{"compound": "Ti3V5Al", "space_group": "Imm2", "method": "r2SCAN meta-GGA", "density [g/cm³]": 5.12, "cohesive energy [eV/atom]": 4.63, "states at Fermi level [per eV per atom]": 0.858}
{"compound": "gallium trifluoride (GaF₃)", "space_group": "R-3c, rhombohedral", "system": "ISPIN = 1", "method": "r2SCAN meta-GGA", "density [g/cm³]": 4.55, "cohesive energy [eV/atom]": 4.23, "experimental value": "GaF3 (R-3c): cohesive energy = 4.35 eV per atom (heats of formation); GaF3 (rhombohedral, R-3c): density = 4.47 g/cm³"}
{"compound": "ZrSnS", "space_group": "P4/nmm, tetragonal", "method": "r²SCAN+rVV10", "shear modulus [GPa]": 54, "Young's modulus [GPa]": 140}
{"compound": "Zr₄Mo", "space_group": "I4/m, tetragonal", "method": "DFT (PBEsol)", "bulk modulus [GPa]": 105}
{"compound": "Si8Sb6As8Te9", "space_group": "P312", "method": "HSE06 hybrid DFT", "calculated least direct gap [eV]": 0.97}
{"compound": "Rb₂AgI", "space_group": "P4/mmm, tetragonal", "method": "r²SCAN+rVV10", "shear modulus [GPa]": 5, "Young's modulus [GPa]": 13}
{"compound": "CuPtO2", "space_group": "Pmna", "system": "temperature: 300", "method": "Boltzmann equation in PET-MAD, on a structure that the potential relaxed and DFT didn't", "mean lattice thermal conductivity at 300 K by the Boltzmann equation in a learned potential [W/(m K)]": 25.61, "lattice thermal conductivity in its best direction at 300 K by the Boltzmann equation in a learned potential [W/(m K)]": 30.88, "lattice thermal conductivity in its worst direction at 300 K by the Boltzmann equation in a learned potential [W/(m K)]": 19.71, "ratio of the best direction's lattice thermal conductivity to the worst's at 300 K by the Boltzmann equation in a learned potential": 1.57, "mean lattice thermal conductivity with one isotope of each element at 300 K by the Boltzmann equation in a learned potential [W/(m K)]": 26.00, "mean width of the phonons, as a share of their frequency, at 300 K by the Boltzmann equation in a learned potential [%]": 1.32}
{"compound": "BeAlAsPo", "space_group": "R3m, rhombohedral", "method": "HSE06 hybrid DFT", "calculated least direct gap [eV]": 2.07}
{"compound": "Rb₂I₄O₁₁", "space_group": "P2₁, monoclinic", "system": "temperature: 300", "method": "Boltzmann equation in PET-MAD, on a structure that the potential relaxed and DFT didn't", "mean width of the phonons, as a share of their frequency, at 300 K by the Boltzmann equation in a learned potential [%]": 9.30}
{"compound": "Ag₇Cd₃Ga₉Te₂₀", "space_group": "R3, rhombohedral", "method": "r²SCAN+rVV10", "formation energy [eV/atom]": -0.31}
{"compound": "Ti₄Pd₅Sb₅", "space_group": "I-4, tetragonal", "method": "r2SCAN meta-GGA", "shear modulus [GPa]": 38, "Young's modulus [GPa]": 104}
{"compound": "Ti₄NbN₄", "space_group": "Cm, monoclinic", "method": "r2SCAN meta-GGA", "bulk modulus [GPa]": 251}
{"compound": "RaTcO₃", "space_group": "R-3m, rhombohedral", "method": "HSE06 hybrid DFT", "calculated band gap [eV]": 2.78}
{"compound": "β-bismuth trioxide", "method": "r²SCAN+rVV10", "bulk modulus [GPa]": 42, "experimental value": "bulk modulus = 38 GPa (powder, synchrotron X-ray diffraction in a diamond anvil cell)"}
{"compound": "MgZr₂H₆", "space_group": "P-3m1, trigonal", "system": "spin-orbit: if heavy", "method": "r2SCAN meta-GGA", "phonon-limited resistivity at 300 K along the best direction in r2SCAN, with any correction for spin-orbit coupling [μΩ cm]": 16.78, "ratio of the highest to the lowest resistivity by direction in r2SCAN, with any correction for spin-orbit coupling": 827.16, "phonon-limited resistivity at 77 K by Ziman's formula in r2SCAN, with any correction for spin-orbit coupling [μΩ cm]": 3.74, "rise of the phonon-limited resistivity with temperature at 300 K in r2SCAN, with any correction for spin-orbit coupling [% per K]": 0.396, "Drude lifetime of the electrons at 300 K in r2SCAN, with any correction for spin-orbit coupling [fs]": 23.4, "plasma energy in r2SCAN, with any correction for spin-orbit coupling [eV]": 2.88}
{"compound": "Po₂Te₃", "space_group": "R-3m, rhombohedral", "method": "DFT (PBEsol)", "resistivity at 300 K of a square wire 8 nm wide, with spin-orbit coupling [μΩ cm]": 33.6}